Mn2CoGe [F-43m], -2% biaxial strain in the (001) plane
functional: PBEsol
total magnetic moment per atom: 0.75 μB/atom
measured: unstrained Mn2CoGe (F-43m): saturation moment per atom = 0.7475 μB (polycrystal, 5 K, SQUID)

Co1 Ir1 Sc2 [Fm-3m]
functional: PBEsol
volume per atom: 15.5 Å³/atom

LaZn2Sb [P4/mmm]
functional: r2SCAN
ΔH_f: -0.45 eV/atom

Cd3 Ga2 [P-3m1]
functional: MS-B86bl
volume per atom: 22.5 Å³/atom